| crystal | space group | case | method | remark | result | lab value |
|---|---|---|---|---|---|---|
| Mg4Zn3O7 | Cm | +1.5% uniaxial strain along [001] | rigid-ion Morse (force field) | - | strain energy 1.801 meV atom⁻¹; applied uniaxial stress (σ > 0 for tension) 4.191 GPa | - |
| Ge₃SiC | R3m, rhombohedral | under uniaxial strain of -1% in the [0001] direction | DFT-PBEsol | - | volume per atom 17.7 Å3/atom | - |
| FeB-type TiSi | Pnma, orthorhombic | under uniaxial strain of -2% in the [100] direction | DFT (LDA) | - | a 6.279 Å; b-axis lattice constant 3.624 Å; unit cell dimension c 4.949 Å; mass density 4.479 g/cm^3; mean NN distance 2.456 Å; shortest Ti–neighbor distance in the first coordination shell 2.528 Å | TiSi (Pnma): a = 6.55, b = 3.64, c = 4.99 Å (published cell of synthetic TiSi, on the paper's own axes); unstrained TiSi (orthorhombic, Pnma): density 4.32 g/cm³ (theoretical density) |
| MgI₂ (magnesium iodide) | - | 2D sheet, uniaxial strain ε_yy = +1.6%, y in-plane and ⊥ shortest lattice vector | DFT-PBEsol | - | E_vac − E_CBM 2.84 eV | - |
| Cs₄PbCl₆ (cesium lead chloride) | R3̄c, rhombohedral | - | DFT-PBE | - | mass density 3.582 g/cm^3; mean NN distance 3.163 Å; a 13.48 Å; unit cell dimension c 16.82 Å; d_avg (Cl site to first-shell neighbours) 2.924 Å | a = 13.182, c = 16.641 Å |
| InAlO₃ (indium aluminum oxide) | R32, rhombohedral | (112̄0) biaxial strain, ε_∥ = -2.25%, ε_⊥ = 0 | DFT-PBE | - | mean NN distance 1.954 Å; shortest Al–neighbor distance in the first coordination shell 1.896 Å; distance from aluminum to the furthest atom in its first coordination sphere 1.976 Å | - |
| Sn₃GeSi₂N₈ | Pm, monoclinic | - | DFT-PBE | - | volume per atom 13.9 Å3/atom | - |
| TlAlSb₂ (thallium aluminum antimonide) | P4̄m2, tetragonal | +1.5% shear deformation between [100] and [001] | PBE0 | doubtful: the k-mesh, or the interpolation on it, may be too coarse | calculated minimum direct energy gap 0.905 eV | - |
| intermetallic NaLaPd₁₀ | P6/mmm, hexagonal | - | DFT-PBEsol | - | mass density 9.650 g/cm^3; mean NN distance 2.716 Å; a 5.278 Å; unit cell dimension c 8.746 Å; average distance from the La site to its 6 nearest neighbors 3.047 Å | - |
| Al4AsP3 | P-43m | - | DFT (LDA) | - | Poisson's ratio (Voigt–Reuss–Hill average) 0.273; empirically estimated Vickers hardness 6.933 GPa; polycrystalline longitudinal sound velocity 7.257 km/s; v_t (polycrystal) 4.055 km/s; Debye temperature (elastic) 491.1 K | - |
| WTa3O8 | Cm | at 6 GPa | PET-OMat-S (machine-learned potential) | - | volume per atom 13.5 Å3/atom | - |
| In₄Se₃S | P6̄m2, hexagonal | - | optB88-vdW | doubtful: it includes the strain energy of another functional's geometry | ΔH_f -0.53 eV atom⁻¹ | - |